Tl2AgNpBr8 in P2/m by r²SCAN+U → Np local moment 3.01 μ_B
FeCrAs in #189 by r2SCAN → Cr local moment 3.45 μ_B, Fe local moment -2.59 μ_B; vs experiment: ordered moment 1.11 μB (single crystal, for Cr, 2.5 K, single-crystal neutron diffraction), ordered moment 0.1 μB (hexagonal Fe2P type, powder, for Fe, 4.2 K, Moessbauer spectroscopy)
PdIrNi6 in #123 by r2SCAN → Ir local moment 0.85 μ_B, Pd local moment 0.24 μ_B
Am3U2O10 in #12 by r²SCAN+U → U local moment 0.96 μ_B
Rh2Ni2W in #12 by r2SCAN → W local moment -0.03 μ_B, Ni local moment 0.43 μ_B, Rh local moment 0.20 μ_B
FeMn2V8 in #12 by r2SCAN → Mn local moment -1.25 μ_B, Fe local moment -1.47 μ_B
VCo2Ni in R-3m by r2SCAN → Co local moment 1.13 μ_B, Ni local moment 0.22 μ_B
Rb2UNp2Te6 in C2/m by r²SCAN+rVV10 → U local moment 2.31 μ_B, Np local moment 3.77 μ_B
PuRb2Cs3F9 in #164 by r²SCAN+U → Pu local moment 3.50 μ_B
AlCrSe3 in Pnma by r2SCAN → Cr local moment 2.95 μ_B
Na2Li2PaSe4 in C2/m by r2SCAN → Pa local moment 0.97 μ_B
Li3NpPu2Te6 in C2/m by r²SCAN+rVV10 → Np local moment 3.81 μ_B, Pu local moment 4.98 μ_B